Computed values

According to WC, Na2Cd3Te4 (P-43m) has a calculated band gap of 0.88 eV.

At the GLLB-SC level, cubic SrTiO3 ((111)-plane biaxial strain: -4.5%) shows a calculated band gap of 3.85 eV. Measurements on unstrained SrTiO3 (perovskite, Pm-3m) find a band gap of 3.3 eV.